First-principles data

We ran DFT (PBEsol) on Pb6SnTe7 (lead tin telluride) [R-3m, no. 166] and found that its average volume per atom is 33.1 Å^3/atom. We ran PET-OMat-S+D3(BJ) (machine-learned potential) on zinc blende BeS (ε_[110] = +2%, uniaxial) and found that its average volume per atom is 14.1 Å^3/atom. We ran DFT (r2SCAN) on the Ta-W-Mo compound Ta3WMo2 [P4/mmm, no. 123] and found that its average volume per atom is 16.7 Å^3/atom. When NaScS2 (sodium scandium sulfide) [P-3m1, no. 164] is calculated with PET-OMat-S (machine-learned potential), the average volume per atom is 20.7 Å^3/atom. Experiment gives SbBr3 (P212121) at ambient pressure a volume of 34.39 Å³/atom (diffraction). We ran SevenNet-l3i5+D3(BJ) (machine-learned potential) on SbBr3 [P-1] (at 3 GPa) and found that its average volume per atom is 29.3 Å^3/atom. When GaSb (gallium antimonide) is calculated with DFT (PBEsol), the average volume per atom is 28.5 Å^3/atom. In the lab, ZnTe (P63mc) shows a volume of 27.59 Å³/atom (diffraction). When wurtzite ZnTe [P6_3mc, no. 186] is calculated with DFT (r2SCAN), the average volume per atom is 28.6 Å^3/atom. When CdAg5 [P4/mmm] is calculated with DFT (PBEsol), the average volume per atom is 17.1 Å^3/atom. When Hg3As2I2 [P-1, no. 2] is calculated with rVV10 (remark: doubtful: it relaxed to a cell whose proportions differ from the given one's by over 8%), the average volume per atom is 32.7 Å^3/atom. We ran GFN1-xTB (tight binding) on InAl3P4 [P3m1] and found that its average volume per atom is 22.7 Å^3/atom. We ran DFT (PBEsol) on ScAgSe2 (scandium silver selenide) [C2/m, no. 12] (remark: doubtful: it relaxed to a cell whose proportions differ from the given one's by over 8%) and found that its average volume per atom is 20.7 Å^3/atom. We ran MS-B86bl on SrIr2O6 (strontium iridium oxide) [P-31m, no. 162] and found that its average volume per atom is 14.5 Å^3/atom. We ran DFT (PBEsol) on FeInAl2 [I4/mmm] and found that its average volume per atom is 15.0 Å^3/atom. When the Lu-Al compound LuAl [Pm-3m, no. 221] is calculated with hybrid DFT (HSE06), the average volume per atom is 22.0 Å^3/atom. When the Ta-V compound Ta5V [Cmmm, no. 65] is calculated with SevenNet-l3i5 (machine-learned potential), the average volume per atom is 17.6 Å^3/atom. When In3Se [R-3m] is calculated with LAK, the average volume per atom is 30.2 Å^3/atom. We ran WC on LiCu3TiTe4 [P-43m] and found that its average volume per atom is 24.3 Å^3/atom. When FeCo2AlC (iron cobalt aluminum carbide) [P4/mmm, no. 123] ((100) biaxial strain, ε = +2%) is calculated with DFT (PBEsol), the average volume per atom is 10.3 Å^3/atom. When Mg3TaN3 (magnesium tantalum nitride) [Cmcm, no. 63] is calculated with DFT (r2SCAN), the average volume per atom is 13.1 Å^3/atom. We ran DFT (r2SCAN) on Ba3Sc4O9 (barium scandium oxide) [R-3m, no. 166] and found that its average volume per atom is 14.4 Å^3/atom. When NbTiC2 (niobium titanium carbide) [P4/mmm, no. 123] is calculated with DFT (PBEsol), the average volume per atom is 10.5 Å^3/atom. When KO3Cl (P21/m) is measured, the volume is 17.05 Å³/atom (diffraction). When KO3Cl phase I is calculated with DFT (PBEsol), the average volume per atom is 17.3 Å^3/atom. We ran DFT (PBEsol) on Ca2Al2S5 (calcium aluminum sulfide) [Ima2, no. 46] and found that its average volume per atom is 20.7 Å^3/atom. In experiments on unstrained PtTi (Pm-3m), the volume is 16.26 Å³/atom (diffraction). We ran SCAN+rVV10 on B19 PtTi [Pmma, no. 51] ((001) biaxial strain, ε = -1%) and found that its average volume per atom is 14.8 Å^3/atom. We ran BEEF-vdW on CsRb3K2As2 (cesium rubidium potassium arsenide) [P3m1, no. 156] (at 1 GPa) and found that its average volume per atom is 41.8 Å^3/atom. We ran DFT (r2SCAN) on SnLu4C2Sb [P-6m2, no. 187] and found that its average volume per atom is 20.3 Å^3/atom. When TiSnS3Se [Pm] (at 2 GPa) is calculated with rVV10, the average volume per atom is 21.5 Å^3/atom. We ran DFT (PBEsol) on the Ir-Au compound IrAu3 [I4/mmm, no. 139] and found that its average volume per atom is 16.2 Å^3/atom. Experimentally, unstrained Co3Ti (Pm-3m) has a volume of 11.80 Å³/atom (diffraction). We ran DFT (r2SCAN) on L12 Co3Ti ((110) biaxial strain, ε = -2.4%) (remark: doubtful) and found that its average volume per atom is 11.2 Å^3/atom. We ran PET-OMAD-S+D3(BJ) (machine-learned potential) on Cs2LiAlCl6 (cesium lithium aluminum chloride) [Fm-3m, no. 225] ((111) biaxial strain, ε = +1.5%) and found that its average volume per atom is 24.0 Å^3/atom. When SrGaN (strontium gallium nitride) [P4/nmm, no. 129] (ε_[100] = -1%, uniaxial) is calculated with optB88-vdW, the average volume per atom is 19.1 Å^3/atom. When the Nb-Ru-Ti compound NbRu2Ti [Fm-3m, no. 225] is calculated with DFT (PBEsol), the average volume per atom is 14.8 Å^3/atom.